First-principles data

Calculations on YTlGeI6 (P312) with HSE06 yield an atomic volume of 44.8 Å³ per atom.
Calculations on AlGa₄As₂Sb₃ (Imm2) with PET-OMat-S (machine-learned potential) (remark: without LO-TO splitting) yield a maximum zone-center phonon frequency (no LO-TO splitting) of 325 cm-1.
With r2SCAN, we obtain for IrBa (R3̄m) (at 6 gigapascals) (remark: doubtful) a magnetization M of 0.00 μB/atom.
With AM05, we obtain for In₃AgLa₂ (P3m1) (at 1.5 gigapascals) a DOS within ~0.2 eV of EF of 0.387 states/eV per atom.
Calculations on Zr₃HfN (Pm3̄m) with PBEsol yield a DOS within ~0.2 eV of EF of 0.824 states/eV per atom, an isotropic shear modulus μ (Hill approximation) of 80.35 GPa, a VRH-averaged elastic modulus E of 203.9 GPa, a stiffness matrix element C11 of 235.6 GPa, a stiffness matrix element C12 of 102.9 GPa and a stiffness matrix element C44 of 91.32 GPa.
With PBEsol, we obtain for Bi₂PdLa (P4/nmm) (remark: without LO-TO splitting) a maximum zone-center phonon frequency (no LO-TO splitting) of 139 cm-1.
With r2SCAN, we obtain for GaIr₇ (Fm3̄m) an atomic volume of 14.2 Å³ per atom.
Calculations on TaMo₂TiSi₄ (Pmm2) (uniaxial [010] strain of -1.5%) with HSE06 yield an atomic volume of 14.6 Å³ per atom.
Calculations on LaYTl2S4 (P2/m) (+2.4% biaxial strain in the (001) plane) with HSE06 yield a computed Eg^dir of 2.650 eV.
Calculations on GaAu₂LuS₄ (I4̄) with MVS yield a directionally averaged hole effective mass (harmonic mean) of 1.901 mₑ.
With AK13, we obtain for Zn₂HgMg₃Te₆ (P3m1) a computed electronic band gap of 1.58 eV.
Experiment gives unstrained Li2O (Fm-3m) a band gap of 8.0 eV. With DD-RSH-CAM, we obtain for alpha-lithia (uniaxial [001] strain of +1%) a computed electronic band gap of 8.82 eV.
Calculations on Mo₂Nb₃ (I4/mmm) with HSE12+SOC yield a DOS within ~0.2 eV of EF of 0.581 states/eV per atom.
Calculations on Pb₃La₆O₂ (I4/mmm) with WC yield a DOS within ~0.4 eV of EF of 0.586 states/eV per atom.
With SCAN, we obtain for Heusler GaRu₂Ti a DOS within ~0.2 eV of EF of 0.776 states/eV per atom and a ⟨vF⟩ of 3.509 10⁵ m/s.
With mBEEF, we obtain for tantalum dioxide fluoride (Imma) a formation energy per atom of -3.21 eV/atom.
With HSE06, we obtain for Al₂AgNi (Fm3̄m) (remark: without LO-TO splitting) a maximum zone-center phonon frequency (no LO-TO splitting) of 273 cm-1.
Calculations on In₄LaCa (Imm2) (uniaxial [100] strain of -1%) with BEEF-vdW yield a DOS within ~0.2 eV of EF of 0.579 states/eV per atom, an energy relative to the unstrained structure of 0.530 meV atom⁻¹ and a uniaxial tensile stress (negative in compression) of -0.595 GPa.
With HSE06, we obtain for PtTiGe (P6̄m2) a formation energy per atom of -0.88 eV/atom.
Calculations on NiNbTi (Fmmm) with HSE06 yield a DOS within ~0.2 eV of EF of 0.641 states/eV per atom.
Calculations on Sn2PtS3Se3 (P3m1) with r2SCAN+D3(BJ) yield a min. optical phonon freq. at Γ (imag. as negative) of 20.45 cm-1.
Calculations on In₂Sc₃YN₆ (P3m1) with r2SCAN-L yield an atomic volume of 12.4 Å³ per atom.
Calculations on WNbTa₄C₃ (P3m1) with MACE-MPA-0 (machine-learned potential) yield an atomic volume of 13.6 Å³ per atom.
With SevenNet-0 (machine-learned potential), we obtain for MnVCs₂F₆ (Fm3̄m) an isotropic shear modulus μ (Hill approximation) of 25.97 GPa, a VRH-averaged elastic modulus E of 67.41 GPa, a stiffness matrix element C11 of 86.62 GPa, a stiffness matrix element C12 of 40.07 GPa, a stiffness matrix element C44 of 27.94 GPa and a νH of 0.298.
With r2SCAN, we obtain for Fe₅W (P6̄2m) (cell parameters taken from WNi₅) a magnetization M of 1.72 μB/atom.
Calculations on Ta2NbAsB2 (Amm2) with LDA yield an atomic volume of 13.9 Å³ per atom.
With LDA, we obtain for Cu₅Ag (P4/mmm) (uniaxial [110] strain of -0.75%) an atomic volume of 11.8 Å³ per atom.
With r2SCAN+D3(BJ), we obtain for SiSe₂F₅ (C2/m) (+0.75% [100]/[010] shear strain) (remark: without LO-TO splitting) a maximum zone-center phonon frequency (no LO-TO splitting) of 829 cm-1.
Calculations on Ti₃Zr₃Ge₂As (P6̄2m) with LDA yield a DOS within ~0.2 eV of EF of 0.390 states/eV per atom.
Calculations on ordered Mg₀.₂Cd₀.₈Te (R3m) (uniaxial [11̄00] strain of +2.25%) with HSE06 yield an average Poisson strain of -0.724 %.
With rev-vdW-DF2, we obtain for Mg3Zn3S2Te3Se (Cm) (+2% uniaxial strain along [010], other dimensions held) a computed electronic band gap of 1.42 eV.
With PBEsol, we obtain for AuAg₂K₃Cl₆ (C2/m) a cell length a of 8.350 angstrom, a b-axis lattice constant of 14.38 angstrom, a lattice parameter c of 7.885 angstrom, a density of 2.771 g/cm³, an average nearest-neighbor distance of 2.488 angstrom and a conventional unit-cell parameter β of 110.0 deg.